compound & space group & system & theory & remark & ω$_{max}$(Γ) [1/cm] & lab value \\
\hline
RbBrF$_6$ (rubidium hexafluoridobromate(V)) & R$\bar{3}$m, rhombohedral & +1.5% isotropic strain within the (10$\bar{1}$0) plane & DFT-r2SCAN & without LO-TO splitting & 562 & unstrained RbBrF6 (R-3): highest zone-centre phonon = 564 cm⁻¹ (powder, Raman spectroscopy at room temperature) \\
ZnCd$_4$SSe$_4$ & Imm2, orthorhombic & - & Stillinger-Weber (force field) & without LO-TO splitting & 411 & - \\
CuGa$_3$As$_2$Se$_2$ & P$\bar{4}$m2, tetragonal & pressure: 1.5 GPa & DFT-r2SCAN & without LO-TO splitting & 283 & - \\
AgTlGeF$_6$ & P312, trigonal & -1.5% isotropic strain within the (0001) plane & DFT-r2SCAN & without LO-TO splitting & 601 & - \\
GaAl3P4 & P3m1 & - & DFT-r2SCAN & without LO-TO splitting & 467 & - \\
WH (tungsten monohydride) & P6$_3$/mmc, hexagonal & - & MACE-MPA-0 (machine-learned potential) & without LO-TO splitting & 1220 & - \\
Bi$_4$As$_2$Se$_3$ & P$\bar{3}$m1, trigonal & - & PET-MAD-S 1.6+D3(BJ) (machine-learned potential) & without LO-TO splitting & 176 & - \\
MoNbAl$_2$ & P4/mmm, tetragonal & - & PET-OMat-S (machine-learned potential) & without LO-TO splitting & 327 & - \\